HfO$_4$V [#113], +1% biaxial strain in the (001) plane by DFT (PBEsol) → length of lattice vector a 4.730 angstrom, cell parameter along the c axis 6.052 angstrom, D$_{calc}$ 7.197 g/cm3, average nearest-neighbor distance ⟨d$_{NN}$⟩ 1.946 angstrom, shortest Hf–neighbor distance in the first coordination shell 2.064 angstrom, maximum first-shell bond length around hafnium 2.111 angstrom
AuCuNi$_4$Sn$_2$ [#38] by DFT (PBEsol) → length of lattice vector a 4.305 angstrom, lattice parameter b 5.628 angstrom, cell parameter along the c axis 8.986 angstrom, D$_{calc}$ 11.18 g/cm3, average nearest-neighbor distance ⟨d$_{NN}$⟩ 2.565 angstrom
WMoS4, sheet, +1.5% uniaxial strain along a shortest lattice vector by DFT (PBE) → length of lattice vector a 3.234 angstrom, lattice parameter b 5.499 angstrom, average nearest-neighbor distance ⟨d$_{NN}$⟩ 2.411 angstrom, out-of-plane distance between the outermost atoms 3.121 angstrom, shortest Mo–neighbor distance in the first coordination shell 2.416 angstrom, maximum first-shell bond length around molybdenum 2.423 angstrom
H$_6$OsSr$_2$ [#225] by DFT (PBEsol) → length of lattice vector a 7.553 angstrom, D$_{calc}$ 5.726 g/cm3, average nearest-neighbor distance ⟨d$_{NN}$⟩ 1.939 angstrom
orthorhombic SnCo₂Tb₆ [Immm, no. 71] by DFT (PBE) → length of lattice vector a 9.427 angstrom, lattice parameter b 9.716 angstrom, cell parameter along the c axis 9.997 angstrom
MoNbS$_8$W$_2$ [#25] by PBE+D3(BJ) → length of lattice vector a 3.191 angstrom, lattice parameter b 11.96 angstrom, cell parameter along the c axis 5.532 angstrom, D$_{calc}$ 6.393 g/cm3, average nearest-neighbor distance ⟨d$_{NN}$⟩ 2.410 angstrom, shortest S–neighbor distance in the first coordination shell 2.404 angstrom
molybdenum sulfide selenide [#164], +0.8% biaxial strain in the (0001) plane by r²SCAN+D3(BJ) → length of lattice vector a 3.259 angstrom, cell parameter along the c axis 25.26 angstrom, D$_{calc}$ 5.918 g/cm3, average nearest-neighbor distance ⟨d$_{NN}$⟩ 2.470 angstrom, shortest S–neighbor distance in the first coordination shell 2.422 angstrom, maximum first-shell bond length around sulfur 2.423 angstrom
Si2GeO6 [C2], -0.5% uniaxial strain along [010] by DFT (PBE) → length of lattice vector a 8.787 angstrom, lattice parameter b 4.969 angstrom, cell parameter along the c axis 5.564 angstrom, D$_{calc}$ 3.073 g/cm3, average nearest-neighbor distance ⟨d$_{NN}$⟩ 1.642 angstrom, shortest Ge–neighbor distance in the first coordination shell 1.745 angstrom
SnGeSSe [P21/m], -1.5% biaxial strain in the (001) plane by rev-vdW-DF2 → length of lattice vector a 4.230 angstrom, lattice parameter b 3.922 angstrom, cell parameter along the c axis 11.35 angstrom, D$_{calc}$ 5.335 g/cm3, average nearest-neighbor distance ⟨d$_{NN}$⟩ 2.557 angstrom, shortest Ge–neighbor distance in the first coordination shell 2.456 angstrom
Mo$_3$S$_8$W [#44], +1% biaxial strain in the (010) plane by r²SCAN+D3(BJ) → length of lattice vector a 3.201 angstrom, lattice parameter b 24.58 angstrom, cell parameter along the c axis 5.545 angstrom, D$_{calc}$ 5.542 g/cm3, average nearest-neighbor distance ⟨d$_{NN}$⟩ 2.407 angstrom, shortest S–neighbor distance in the first coordination shell 2.403 angstrom
GeP$_2$Si [#156], at 0.5 GPa by rVV10 → length of lattice vector a 3.613 angstrom, cell parameter along the c axis 8.247 angstrom, D$_{calc}$ 2.897 g/cm3, average nearest-neighbor distance ⟨d$_{NN}$⟩ 2.318 angstrom, shortest P–neighbor distance in the first coordination shell 2.274 angstrom, maximum first-shell bond length around phosphorus 2.418 angstrom
Pb$_4$S$_5$Se$_2$Sn$_3$ [#160], -3% biaxial strain in the (0001) plane by DFT (PBE) → length of lattice vector a 4.115 angstrom, cell parameter along the c axis 74.93 angstrom, D$_{calc}$ 6.814 g/cm3, average nearest-neighbor distance ⟨d$_{NN}$⟩ 2.947 angstrom, shortest S–neighbor distance in the first coordination shell 2.906 angstrom, maximum first-shell bond length around sulfur 2.986 angstrom
Bh-ordered CoPt, at 8 GPa by DFT (PBEsol) → length of lattice vector a 2.655 angstrom, cell parameter along the c axis 4.160 angstrom, D$_{calc}$ 16.61 g/cm3, average nearest-neighbor distance ⟨d$_{NN}$⟩ 2.584 angstrom, shortest Co–neighbor distance in the first coordination shell 2.584 angstrom, maximum first-shell bond length around cobalt 2.655 angstrom; vs measured: CoPt (P4/mmm) at ambient pressure: density 15.5 g/cm³
monoclinic BaCaTi₂O₆ [Pm, monoclinic] by DFT (PBEsol) → length of lattice vector a 3.891 angstrom, lattice parameter b 5.564 angstrom, cell parameter along the c axis 5.613 angstrom, D$_{calc}$ 5.044 g/cm3, average nearest-neighbor distance ⟨d$_{NN}$⟩ 2.026 angstrom, interaxial angle β in the conventional cell 90.08 degrees
As$_3$In$_4$Sb [#215] by DFT (PBEsol) → length of lattice vector a 6.200 angstrom, D$_{calc}$ 5.614 g/cm3, average nearest-neighbor distance ⟨d$_{NN}$⟩ 2.671 angstrom
HgTe [F-43m] by DFT (r2SCAN) → length of lattice vector a 6.578 angstrom, D$_{calc}$ 7.658 g/cm3, average nearest-neighbor distance ⟨d$_{NN}$⟩ 2.848 angstrom; vs measured: a = 6.41 Å (zincblende (B3)), density 8.2 g/cm³ (zincblende)
Bi$_2$FeMnO$_6$ [#14] by PBE+U → length of lattice vector a 5.480 angstrom, lattice parameter b 5.894 angstrom, cell parameter along the c axis 9.451 angstrom, interaxial angle β in the conventional cell 125.3 degrees
B$_6$CoFe$_5$ [#38] by DFT (PBE) → length of lattice vector a 8.905 angstrom, lattice parameter b 2.886 angstrom, cell parameter along the c axis 7.434 angstrom, D$_{calc}$ 7.006 g/cm3, average nearest-neighbor distance ⟨d$_{NN}$⟩ 1.969 angstrom, shortest Fe–neighbor distance in the first coordination shell 2.113 angstrom
PbSO3 [P21/m] by DFT (PBEsol) → length of lattice vector a 4.481 angstrom, lattice parameter b 5.324 angstrom, cell parameter along the c axis 6.314 angstrom, D$_{calc}$ 6.582 g/cm3, average nearest-neighbor distance ⟨d$_{NN}$⟩ 1.751 angstrom, interaxial angle β in the conventional cell 105.8 degrees; vs measured: a = 4.542, b = 5.333, c = 6.413 Å (single crystal, X-ray diffraction, on the paper's own axes), density 6.37 g/cm³ (scotlandite)
monoclinic GaInO$_3$ [#12], at 5 GPa by DFT (PBE) → length of lattice vector a 12.97 angstrom, lattice parameter b 3.242 angstrom, cell parameter along the c axis 6.031 angstrom, D$_{calc}$ 6.220 g/cm3, average nearest-neighbor distance ⟨d$_{NN}$⟩ 1.909 angstrom, shortest O–neighbor distance in the first coordination shell 1.836 angstrom
Bi$_4$NiPd$_2$Sr$_2$ [#139] by DFT (PBE) → length of lattice vector a 4.777 angstrom, cell parameter along the c axis 41.94 angstrom
MoReS$_6$W, two-dimensional structure, +2.4% uniaxial strain in its plane, at right angles to a shortest lattice vector by DFT (r2SCAN) → length of lattice vector a 3.153 angstrom, lattice parameter b 17.20 angstrom, average nearest-neighbor distance ⟨d$_{NN}$⟩ 2.392 angstrom, out-of-plane distance between the outermost atoms 3.115 angstrom, shortest W–neighbor distance in the first coordination shell 2.412 angstrom, maximum first-shell bond length around tungsten 2.417 angstrom
ClF$_2$NTi$_2$ [#47], -2% uniaxial strain along [010] by DFT (PBEsol) → length of lattice vector a 3.035 angstrom, lattice parameter b 3.817 angstrom, cell parameter along the c axis 6.728 angstrom, D$_{calc}$ 3.903 g/cm3, average nearest-neighbor distance ⟨d$_{NN}$⟩ 2.046 angstrom, shortest F–neighbor distance in the first coordination shell 1.928 angstrom
SnGe2Se3 [C2/m], +2.25% biaxial strain in the (010) plane by DFT (PBE) → length of lattice vector a 21.76 angstrom, lattice parameter b 4.051 angstrom, cell parameter along the c axis 7.296 angstrom, D$_{calc}$ 5.483 g/cm3, average nearest-neighbor distance ⟨d$_{NN}$⟩ 2.817 angstrom, shortest Sn–neighbor distance in the first coordination shell 2.889 angstrom
YSc2In3N6 [C2/m], +1% biaxial strain in the (010) plane by DFT (PBEsol) → length of lattice vector a 14.47 angstrom, lattice parameter b 3.277 angstrom, cell parameter along the c axis 6.524 angstrom, D$_{calc}$ 6.713 g/cm3, average nearest-neighbor distance ⟨d$_{NN}$⟩ 2.276 angstrom, shortest Y–neighbor distance in the first coordination shell 2.330 angstrom
CaSeTeZn [#160] by DFT (PBEsol) → length of lattice vector a 4.102 angstrom, cell parameter along the c axis 20.13 angstrom, D$_{calc}$ 5.299 g/cm3, average nearest-neighbor distance ⟨d$_{NN}$⟩ 2.811 angstrom
CaCd$_4$Sb$_4$Zr [#10], -1.5% biaxial strain in the (001) plane by DFT (PBEsol) → length of lattice vector a 6.893 angstrom, lattice parameter b 4.981 angstrom, cell parameter along the c axis 7.597 angstrom, D$_{calc}$ 6.803 g/cm3, average nearest-neighbor distance ⟨d$_{NN}$⟩ 2.913 angstrom, shortest Cd–neighbor distance in the first coordination shell 2.865 angstrom
LuO$_8$ScTa$_2$ [#3] by DFT (PBEsol) → length of lattice vector a 4.889 angstrom, lattice parameter b 5.678 angstrom, cell parameter along the c axis 5.146 angstrom, D$_{calc}$ 8.259 g/cm3, average nearest-neighbor distance ⟨d$_{NN}$⟩ 1.962 angstrom, interaxial angle β in the conventional cell 92.42 degrees
cubic perovskite calcium hafnate, at 12 GPa by DFT (PBEsol) → length of lattice vector a 3.983 angstrom, D$_{calc}$ 7.006 g/cm3, average nearest-neighbor distance ⟨d$_{NN}$⟩ 2.156 angstrom, shortest O–neighbor distance in the first coordination shell 1.991 angstrom, maximum first-shell bond length around oxygen 1.991 angstrom, volume change -5.745 %
GeO$_8$Si$_3$ [#5] by DFT (PBEsol) → length of lattice vector a 7.115 angstrom, lattice parameter b 7.110 angstrom, cell parameter along the c axis 7.011 angstrom, D$_{calc}$ 2.668 g/cm3, average nearest-neighbor distance ⟨d$_{NN}$⟩ 1.633 angstrom, interaxial angle β in the conventional cell 90.26 degrees
LaRu$_3$SbSi [#187], +1.6% uniaxial strain along [1-100] by DFT (PBEsol) → length of lattice vector a 5.806 angstrom, cell parameter along the c axis 3.776 angstrom, D$_{calc}$ 9.010 g/cm3, average nearest-neighbor distance ⟨d$_{NN}$⟩ 2.616 angstrom, shortest Si–neighbor distance in the first coordination shell 2.446 angstrom, maximum first-shell bond length around silicon 2.464 angstrom
CdNi3Zn4O8 [P3m1] by PBE+U → length of lattice vector a 6.726 angstrom, cell parameter along the c axis 5.215 angstrom